Mn2PCl [Cm], +2.4% (001) biaxial strain | DFT-PBEsol | density of states N(E) averaged over approximately E_F ± 0.4 eV: 0.674 states/eV per atom | maximum local spin moment: 3.300 μB | E_strained − E_unstrained: 6.962 meV atom⁻¹ | direction-averaged in-plane stress σ_ip (positive for tension): 2.844 GPa
Ga4Al4NP7 [Cm], [001], [010] shear strain component = +1.2% | GFN1-xTB (tight binding) | E_strained − E_unstrained: 0.364 meV atom⁻¹ | τ_shear: 0.474 GPa
β-pyrochlore CsW2O6 | DFT-PBE (remark: doubtful: the average over energy may be far from the value at the Fermi level itself, and can even change the other way) | density of states N(E) averaged over approximately E_F ± 0.4 eV: 0.507 states/eV per atom
GaSc3AlN5 [Cm] | PET-OMAD-S (machine-learned potential) | ΔH_f: -1.51 eV/atom
Pb3STe2 [I4/mmm], -1.6% (001) biaxial strain | PET-OMat-S (machine-learned potential) | E_strained − E_unstrained: 5.816 meV atom⁻¹ | direction-averaged in-plane stress σ_ip (positive for tension): -1.839 GPa
Re3SnS4Se4 [Pmm2] | PBE+D3(BJ) | ΔH_f: -0.27 eV/atom
Cd4HfSnO8 [P2/m] | TPSS | theoretical smallest valence-to-conduction band gap at the same k-point: 1.064 eV
Mo2Pt4NiSi5 [Pm], -1% axial strain in the [001] direction | PET-OMat-S (machine-learned potential) | E_strained − E_unstrained: 0.795 meV atom⁻¹ | σ (uniaxial, tension positive): -1.731 GPa
Ta2O5 [Pmm2] | HSEsol | theoretical smallest valence-to-conduction band gap at the same k-point: 4.050 eV; vs experiment: Ta2O5 (Amm2): band gap = 4.0 eV (powder, diffuse reflectance)
MnZrO3 [R3c] | DFT-PBE (remark: doubtful) | directional harmonic mean hole mass ⟨1/m_h*⟩⁻¹: 6.731 m₀
VW3Ge4Si4 [Imm2] | DFT-PBEsol | density of states N(E) averaged over approximately E_F ± 0.4 eV: 0.278 states/eV per atom
L11 PdPt | DFT (r2SCAN) | density of states N(E) averaged over approximately E_F ± 0.2 eV: 1.773 states/eV per atom | average Fermi velocity: 3.506 10⁵ m/s